wurtzite InN (P63mc), (11-20) surface, 10.6 Å film / DFT-PBEsol / ionization potential: 5.37 eV
MoO4W (#8), 2D sheet, 2 ML / HSE06@PBE / ionization potential: 6.73 eV
AlN (aluminum nitride), (10-10) surface plane, film thickness 10.8 Å / DFT (LDA) / ionization potential: 5.96 eV; vs expt.: AlN (P63mc): ionisation energy = 9.5 eV (air-exposed epitaxial film, unchanged after sputter and anneal, synchrotron ARUPS)
PdPtSe4(010) (#14), film thickness 11.8 Å / DFT-PBE / ionization potential: 4.52 eV
ZrS2 (zirconium disulfide) (#14), (001) surface plane, film thickness 12.4 Å / DFT-PBEsol / ionization potential: 5.44 eV; vs expt.: ZrS2 (P-3m1): ionisation energy = 6.9 eV (single crystal, (001) face, photoemission threshold)
hexagonal gallium telluride (#194), 2D sheet, 2 ML / PBE+D4 / ionization potential: 4.88 eV; vs expt.: GaTe (C2/m): ionisation energy = 4.95 eV
ZrNBr (zirconium nitride bromide), phosphorus substitutional on nitrogen in a sheet, 1 out of 8 / HSE06@PBE (remark: doubtful) / ionization potential: 6.51 eV
SnGeS2 (Pmc21), sheet, 3 layers / HSE06@PBE (remark: doubtful) / ionization potential: 4.40 eV
GaInO3(0001) (#148), film thickness 4.7 Å / HSE06@PBE / ionization potential: 6.57 eV
BN (boron nitride), aluminum substitutional on boron in a sheet, 1 out of 16 / DFT-HSE06 (remark: doubtful) / ionization potential: 6.65 eV
AlAs2Ga2Sb(010) (#44), film thickness 6.2 Å / LAK / ionization potential: 4.96 eV
t-lanthanum niobate(001), film thickness 11.5 Å / HSE06@PBE / ionization potential: 8.05 eV
In2N5Sc3(010) (#71), film thickness 9.2 Å / DFT-PBE / ionization potential: 4.00 eV
AgCl (silver chloride) (#186), (10-10) surface plane, film thickness 3.6 Å / DFT-PBEsol / ionization potential: 5.59 eV; vs expt.: AgCl (Fm-3m): ionisation energy = 6 eV (photoemission threshold)
rocksalt cesium chloride(001) (#225), film thickness 3.4 Å / PBEsol+D3(BJ) / ionization potential: 5.67 eV; vs expt.: CsCl (Pm-3m): ionisation energy = 7.71 eV (photoelectric threshold)
chalcopyrite cadmium tin arsenide(110) (#122), film thickness 4.3 Å / DFT-PBEsol / ionization potential: 5.28 eV